First-principles data

When the Ge_P defect (site 1 of 6) in TaNbP2 (space group Cm) (Ge doping level: 8.33%) is calculated with DFT (PBEsol), the density of states within about 0.4 eV of the Fermi level is 0.268 states/eV per atom.
When the (11-20) surface of Co3Si2 (space group P-6m2) (7.5 Å film) is calculated with MACE-MPA-0 (machine-learned potential), the surface energy is 1.80 J/m2.
In experiments on BaTiO3 (R3m), the volume is 12.83 Å³/atom (diffraction). When rhombohedral BaTiO3 (space group R3m) is calculated with rigid-ion Morse (force field) (remark: doubtful), the volume is 12.8 Å³/atom.
We ran optB88-vdW on a free-standing 2D crystal of titanium disulfide (space group P-3m1) (2-layer) (remark: doubtful) and found that its density of states within about 0.2 eV of the Fermi level is 0.098 states/eV per atom.
In experiments on SrCeO3 (monoclinic perovskite), the density is 5.765 g/cm³ (theoretical density). When SrCeO3 (space group P3m1) is calculated with DFT (PBEsol), the lattice constant a is 3.819 Å, the lattice constant c is 5.952 Å, the density is 6.089 g/cm³, the mean distance to the nearest neighbour is 2.282 Å and the shortest distance between two atoms is 2.129 Å.
When α-bismuth is calculated with r2SCAN+D3(BJ)-ATM (remark: doubtful), the density of states within about 0.2 eV of the Fermi level is 0.056 states/eV per atom.
We ran PBEsol+SOC on InGaTe2 (space group P2/m) and found that its calculated band gap is 0.00 eV.
We ran DFT (LDA) on Sr2Ag5Zn5 (space group P6mm) (remark: doubtful) and found that its density of states within about 0.4 eV of the Fermi level is 0.485 states/eV per atom.
We ran DFT (PBE) on the (0001) surface plane of ReRu3 (space group P63/mmc) (d_slab = 6.5 Å) and found that its density of states within about 0.2 eV of the Fermi level is 0.801 states/eV per atom.
We ran DFT (PBEsol) on the (001) surface plane of β-molybdenum monoboride (space group Cmcm) (d_slab = 4.6 Å) and found that its density of states within about 0.2 eV of the Fermi level is 0.821 states/eV per atom.
When Nb2WMo (space group P2/m) is calculated with PET-OMat-S (machine-learned potential), the formation energy is -0.04 eV/atom.
We ran SevenNet-0 (machine-learned potential) on the Nb_Ta^× defect in TaNb2C3 (space group P-3m1) (24-site supercell, all Δμ = 0 relative to the elemental phases) and found that its formation energy is 0.27 eV.